DFT results

compound  symmetry  system  theory  remark  result  measured
CaCu4Cd  F-43m  -  DFT (r2SCAN)  -  formation energy -0.13 eV/atom  -
Mg3ZnSi2O8  Cm  uniaxially strained by +3% along [001], zero transverse strain  DFT (r2SCAN)  -  lowest optical-branch frequency at the BZ center (negative for an imaginary mode) 81.02 cm⁻¹  -
MnP-type ZrTe  Pnma  -  DFT (r2SCAN)  -  atomic volume 24.8 Å^3/atom  volume 24.20 Å³/atom (293 K, diffraction)
Cd2Al2S2Se3  P-3m1  -  DFT (r2SCAN)  doubtful: it includes the strain energy of another functional's geometry  formation energy -0.93 eV/atom  -
InZnF3  Pm-3m  -  DD-r2SCANH  -  calculated lowest direct band-gap energy E_dir 4.939 eV  -
ZnP2  I4122  -  SOGGA  -  formation energy -0.15 eV/atom  ZnP2 (phase not stated): formation enthalpy -101.7 kJ/mol (298 K)
ZnCdSn2P3As  P1  -  DFT (r2SCAN)  -  lowest optical-branch frequency at the BZ center (negative for an imaginary mode) 65.70 cm⁻¹  -
ScGaAl2N4  Cmmm  +2% (100) biaxial strain  hybrid DFT (HSE06)  -  calculated lowest direct band-gap energy E_dir 3.576 eV  -
LaAuS2  Pmma  -  N12  doubtful: the gap is so narrow that the bands may be inverted  hole effective mass m_h* harmonically averaged over directions 0.558 m0  -
InSbO4  P21/c  -  hybrid DFT (HSE06)  -  formation energy -1.54 eV/atom  -
Cu3Si  Pmmm  -  DFT (PBEsol)  -  atomic volume 11.7 Å^3/atom  -
BiInF4  C2/c  on the lattice of LuInF4  hybrid DFT (HSE06)  -  calculated energy gap 2.98 eV  -
Si3CGe2  I-4m2  -  r2SCAN-L  -  formation energy 0.29 eV/atom  -
NiRe2O8  P-3m1  +2% (0001) biaxial strain  SCAN+rVV10  -  atomic volume 14.8 Å^3/atom  -
TiIrCdAl  F-43m  -  CAM-B3LYP  -  calculated lowest direct band-gap energy E_dir 3.625 eV  -
AuCuHgSnS4  I-4  -  DFT (PBEsol)  -  atomic volume 22.2 Å^3/atom  -
Y2CS  R-3m  -  HISS  -  calculated energy gap 0.77 eV  -
CaZn2Al2  Fmmm  -  SOGGA  -  DOS within ~0.4 eV of E_F 0.352 states/eV per atom  -
Rb2Ra2S2O  Cm  -  PET-MAD-S 1.6 (machine-learned potential)  -  isotropic shear modulus μ (Hill approximation) 12.09 GPa; E_Hill 30.14 GPa; maximum zone-centre phonon frequency ω_max of the modelled cell 315.8 cm⁻¹; energy of mixing ΔE_mix (reference states: Rb2Ra2O3 and Rb2Ra2S3, both in space group C2/m) 28.20 meV atom⁻¹; Poisson's ratio (Voigt–Reuss–Hill average) 0.247; polycrystalline longitudinal sound velocity 2.865 km/s  -
ordered NaBr0.2I0.8  I4/mmm  -  DFT (LDA)  doubtful: it includes the strain energy of another functional's geometry  formation energy -1.56 eV/atom  -
Pd8Ga  I4/mmm  -  PBEsol+DMFT  -  maximum PM-phase persistent d-shell moment 0.080 μ_B; maximum short-time (τ = 0) d-shell moment 0.710 μ_B; quasiparticle mass enhancement 1.159  -
K2TeO4  I4/mmm  -  DFT (PBEsol)  without LO-TO splitting  highest-frequency Γ mode without LO–TO splitting 712 cm⁻¹  -
Cs2Mg4Se3S  Amm2  -  hybrid DFT (HSE06)  -  formation energy -1.04 eV/atom  -
Cs2RbTlCl4  I4/mmm  -1% [001] uniaxial strain  DFT (r2SCAN)  -  lowest optical-branch frequency at the BZ center (negative for an imaginary mode) -52.54 cm⁻¹  -
La3AuCu2  P4/mmm  -  DFT (r2SCAN)  -  atomic volume 25.2 Å^3/atom  -
Heusler FeCo2In  Fm-3m  -  PET-OMat-S (machine-learned potential)  -  formation energy 0.07 eV/atom  -
LaAgCuIn3  P-6m2  -  PET-MAD-S 1.6 (machine-learned potential)  -  elastic tensor component C44 33.28 GPa; Poisson's ratio (Voigt–Reuss–Hill average) 0.328; polycrystalline longitudinal sound velocity 3.962 km/s; v_t (polycrystal) 2.006 km/s; θ_D from elastic constants 237.9 K  -
RuZn2Al6  P-62m  -  DFT (PBEsol)  -  calculated energy gap 0.00 eV  -
LiTlCl2  Cmcm  -  DFT (PBEsol)  -  lowest optical-branch frequency at the BZ center (negative for an imaginary mode) -31.01 cm⁻¹; ε_∞ (isotropic average) 3.793; static refractive index n(0) averaged over directions 1.948  -
K3ClBr2  P-3m1  -  MACE-MPA-0 (machine-learned potential)  without LO-TO splitting  highest-frequency Γ mode without LO–TO splitting 168 cm⁻¹  -
Mg4Te5O3  R3  -  hybrid DFT (HSE06)  doubtful: it includes the strain energy of another functional's geometry  formation energy -0.99 eV/atom  -
CoSn2  I4/mcm  -  vdW-DF-C09  -  DOS within ~0.4 eV of E_F 0.589 states/eV per atom  -